Calculated properties

Task: estimate the revTPSS, Reuss's bound, as under hydrostatic pressure result for Bi2MnTe4 (#166).
Answer: bulk modulus 23 GPa

Task: estimate the B3LYP result for Rh2Si (#62).
Answer: V/N 13.6 Å3/atom

Q: What does rev-vdW-DF2 give for NdB6 (#221)?
A: The E_f is -0.49 eV atom⁻¹.
In the lab, NdB6 (Pm-3m) shows a formation enthalpy of -327 kJ/mol (at 298 K).

Task: estimate the r²SCAN+D3 result for La3Ni (#62).
Answer: V/N 29.3 Å3/atom

Task: estimate the vdW-DF3-opt2 result for 211 MAX phase Nb2AlC.
Answer: E_f -0.57 eV atom⁻¹

Task: estimate the DFT (PBE) result for rock-salt NaBr (Fm-3m).
Answer: zone-center TO phonon frequency 122 cm⁻¹
In experiments on it, the zone-centre TO phonon is 132.7 cm⁻¹.

Task: estimate the MS2 result for NaAsSe2 (#61).
Answer: E_f -0.60 eV atom⁻¹

Task: estimate the GLLB-SC result for BaZnOS (#63) (using the r²SCAN-relaxed structure).
Answer: calculated minimum direct band gap 4.22 eV

Task: estimate the vdW-DF3-opt2 result for AlCl3 (#12).
Answer: lattice parameter a 5.927 Å, unit cell dimension b 10.259 Å, c-axis lattice parameter 6.078 Å and β 108.53 degrees
As measured, it has a = 5.914, b = 10.234, c = 6.148 Å (diffraction structure refinement, on the paper's own axes).

Q: What does DFT-LDA give for Ba2V2Te2O11 (#11)?
A: The lattice parameter a is 7.309 Å, the unit cell dimension b is 7.538 Å, the c-axis lattice parameter is 9.371 Å and the β is 93.43 degrees.

Task: estimate the r²SCAN+rVV10, at 300 K with vibrations result for KI (Fm-3m).
Answer: V/N 44.4 Å3/atom
In experiments on it, the volume is 43.78 Å³/atom (diffraction).

Q: What does DFT (PBEsol) give for NaTl-type LiIn?
A: The lattice parameter a is 6.779 Å.
In experiments on it, a = 6.8 Å (B32).